formula; space group; system; method; remark; result; expt.
ordered ZnS0.4Te0.6; I-4m2, No. 119; -; HSE06; -; computed Eg^dir 2.060 eV; -
MgSnAt4; C2/m, No. 12; atomically thin sheet, 1-layer; rVV10; -; computed Eg^dir 2.128 eV; -
In2GaAl2As5 (1 0 0) surface; C2, No. 5; 18.5 Å thin film; HSE06; -; computed Eg^dir 1.685 eV; -
ordered In0.2Ga0.8P (1 0 0) surface; I-4m2, No. 119; 5.9 Å thin film; HSE06; -; computed Eg^dir 1.403 eV; -
CaPtP; Pmc21; (110) surface, 3.8 Å film; HISS; -; computed Eg^dir 1.164 eV; -
Cs3Bi2Cl9 (10-11) surface; P321, No. 150; 10.8 Å thin film; r2SCAN; -; computed Eg^dir 3.522 eV; bulk Cs3Bi2Cl9 (Pnma): smallest direct gap 4.42 eV (295 K, continuum onset)
BeGeAs2; I-42d; -; MS2; -; computed Eg^dir 1.391 eV; -
ordered Mg0.5Zn0.5O (1 0 0) surface; P4/nmm, No. 129; 6.0 Å thin film; PBEsol; -; computed Eg^dir 0.857 eV; Mg0.5Zn0.5O (alloy, P63mc): band gap 4.5 eV (film)
Mg2CdZn2S5 (1 0 0) surface; I-4m2, No. 119; 5.9 Å thin film; HSEsol; -; computed Eg^dir 3.316 eV; -
La2PdNiSb2 (11-20) surface; P-6m2, No. 187; 6.7 Å thin film; HSE06; -; computed Eg^dir 0.624 eV; -
Mg2PbF6; P-31m; (11-20) surface, 10.6 Å film; HSEsol; -; computed Eg^dir 6.669 eV; -
Cs2LaAgI6; -; (10-10)-oriented film, approximately 7 Å thick; HSEsol; -; computed Eg^dir 3.733 eV; -
Lu2O3 (0001) surface; R-3c, No. 167; 9.8 Å thin film; r²SCAN+D3(BJ); -; computed Eg^dir 2.374 eV; bulk Lu2O3 (Ia-3): band gap 5.79 eV (optical spectra)
ordered Zr0.5Ti0.5O2 (0 0 1) surface; C2/m, No. 12; 7.2 Å thin film; r2SCAN; -; computed Eg^dir 3.452 eV; bulk Zr0.5Ti0.5O2 (alloy, Pbcn): band gap 3.65 eV (diffuse reflectance at room temperature)
RbSrSb (1 0 0) surface; P4/nmm, No. 129; 5.6 Å thin film; TASK; doubtful; computed Eg^dir 1.801 eV; -
CsTl2NbTe4 (1 0 0) surface; I-42m, No. 121; 20.5 Å thin film; HSE06; -; computed Eg^dir 1.861 eV; -
In2AlAs3 (1 1 0) surface; C2221, No. 20; 16.9 Å thin film; HSE06; -; computed Eg^dir 1.534 eV; -
Bi3InS6 (0 1 0) surface; P21/m, No. 11; 4.0 Å thin film; HSE06; -; computed Eg^dir 2.189 eV; -
hexagonal K3Bi; P63/mmc; (0001) surface, 10.9 Å film; r²SCAN+SOC; -; computed Eg^dir 0.231 eV; -
Cs2Rb2OAt2 (1 0 0) surface; I4/mmm, No. 139; 11.3 Å thin film; r²SCAN+D4; -; computed Eg^dir 1.358 eV; -
CsTlF2; C2/m; (010) surface, 8.3 Å film; PBEsol; -; computed Eg^dir 3.885 eV; -
12H-CdI2; P-3m1; sheet, 2 layers; HSE06+D3; -; computed Eg^dir 3.568 eV; CdI2 (P63mc): smallest direct gap 3.8 eV (at an unstated temperature, by optical reflectivity, on a single crystal)
CdHg2Zn2Te5; I-4m2, No. 119; -; PBEsol; doubtful: the gap is so narrow that the bands may be crossed or inverted; computed Eg^dir 0.123 eV; -
KNa4I5; Immm; -; r2SCAN; -; computed Eg^dir 4.347 eV; -
GaAl3AsSb3; P3m1; (11-20) surface, 6.4 Å film; HSE06; -; computed Eg^dir 1.218 eV; -
RbNa2TaSe4 (1 0 0) surface; I-42m, No. 121; 7.5 Å thin film; r²SCAN+D3(BJ); -; computed Eg^dir 2.560 eV; -
ordered Ge0.4Si0.6 (1 0 0) surface; C2/c, No. 15; 8.7 Å thick hydrogen-passivated film; HSE06; -; "computed Eg^dir 2.519 eV; excess energy per unit surface area vs. the bulk and free H2 molecules 0.331 J/m2"; -
BaSI (0 1 0) surface; C2/m, No. 12; 12.7 Å thin film; HSEsol+SOC; -; computed Eg^dir 2.600 eV; -
ordered Cs0.2Rb0.8I (11-20) surface; R-3m, No. 166; 7.8 Å thin film; HSE06; -; computed Eg^dir 4.126 eV; -
Cu2MoSe4; P-42m; -; rev-vdW-DF2; -; computed Eg^dir 1.030 eV; -
Ca2NBr (11-20) surface; R-3m, No. 166; 7.3 Å thin film; HSE06@PBE; -; computed Eg^dir 2.113 eV; -
Sr2OPo (0 0 1) surface; P4/nmm, No. 129; 9.5 Å thin film; HISS; -; computed Eg^dir 3.146 eV; -